Computed values

## BaGa2GeSe6 in P1, No. 1
HSE06 results
computed least direct gap: 2.88 eV
expt.: BaGa2GeSe6 (R3): band gap 2.81 eV

## TlInI2 in Amm2
HSE06 results
computed least direct gap: 1.96 eV

## Ca2NCl in R-3m, No. 166
HSE06 results
computed least direct gap: 3.56 eV
density: 2.82 g/cm³

## Ca2TiGeO6 in P21/c
HSE06 results
computed least direct gap: 4.92 eV
density: 4.61 g/cm³
energy above competing phases: 33 meV/atom

## Mn(SO4)(OH) in C2/c, No. 15
PBE+U results
computed least direct gap: 1.52 eV

## LiBe3AlO5 in P63mc, No. 186
HSE06 results
computed least direct gap: 9.13 eV

## LiLuGeO4 in Imma, No. 74
r2SCAN results
computed least direct gap: 3.41 eV

## Cr5BS8 in F-43m, No. 216
r2SCAN results
computed least direct gap: 0.56 eV

## beta-ScO(OH)
PBE0 results
computed least direct gap: 7.22 eV
density: 3.42 g/cm³
energy above competing phases: 18 meV/atom
expt.: ScO(OH) (orthorhombic, Cmcm): density 3.02 g/cm³

## KNi2AlO6 in Cm, No. 8
HSE06 results
computed least direct gap: 3.45 eV

## Tl2CuCoFeS4 in P4222, No. 93
HSE06+D3 results
computed least direct gap: 1.84 eV
density: 5.93 g/cm³

## BaHfN2 in P4/nmm, No. 129
HSE06 results
computed least direct gap: 2.36 eV
density: 7.99 g/cm³
energy above competing phases: -114 meV/atom
expt.: smallest direct gap 2.18 eV (298 K, diffuse reflectance)

## Li2TcCl6 in C2, No. 5
r2SCAN results
computed least direct gap: 2.18 eV

## RbAu2As in I41/amd
HSEsol results
computed least direct gap: 1.26 eV
density: 6.96 g/cm³
energy above competing phases: 33 meV/atom

## VPoCl6 in P-31m, No. 162
r²SCAN+U results
computed least direct gap: 1.92 eV

## CsFeVSe4 in I-4, No. 82
r2SCAN results
computed least direct gap: 0.25 eV